DFT results

Crystal & Symmetry & Case & Theory & Volume per atom [Å^3/atom] & lab value \\
\hline
ordered Ta$_{0.2}$Nb$_{0.8}$N & P$\bar{6}$m2 & (11$\bar{2}$0)-plane biaxial strain: +2.4% & DFT-r2SCAN & 11 & - \\
ordered Mg$_{0.5}$Zn$_{0.5}$O & Cm & (001)-plane biaxial strain: +3% & rigid-ion Morse (force field) & 12 & - \\
ZrSe$_2$ & P6$_3$/mmc & - & DFT (LDA) & 24 & - \\
Rb2Na4Ni2O5 & P42/mnm & - & PBE+U & 17 & - \\
ordered Ge$_{0.5}$Si$_{0.5}$O$_2$ & P2$_1$/c & (010)-plane biaxial strain: +1.2% & rigid-ion Morse (force field) & 9 & - \\
BeAl & P-6m2 & at 12 GPa & rev-vdW-DF2 & 12 & - \\
WSe$_3$ & Pm$\bar{3}$m & - & DFT-PBEsol & 29 & - \\
ordered In$_{0.5}$Ga$_{0.5}$As$_{0.25}$P$_{0.25}$Sb$_{0.5}$ & Pm & - & rSCAN & 28 & - \\
Sn$_2$HfGeN$_4$ & Cm & - & DFT (LDA) & 15 & - \\
MnCoAs & Pmm2 & - & DFT-PBEsol & 12 & - \\
AgCu$_3$O$_2$ & R$\bar{3}$m & under 8 GPa & MACE-MPA-0+D3(BJ) (machine-learned potential) & 13 & - \\
Hf$_2$Zr$_2$C$_3$N & R$\bar{3}$m & (0001)-plane biaxial strain: -2.4% & DFT-PBE & 12 & - \\
HfZr$_2$CN$_2$ & P3m1 & under 4 GPa & MACE-MPA-0 (machine-learned potential) & 12 & - \\
simple cubic Sb & - & - & PBE+D4 & 29 & volume = 31.55 Å³/atom (diffraction) \\
W3Mo5N8 & P3m1 & - & DFT-r2SCAN & 10 & - \\
ordered W$_{0.5}$Mo$_{0.5}$SSe & Cm & -0.8% axial strain in the [010] direction & GFN1-xTB (tight binding) & 18 & - \\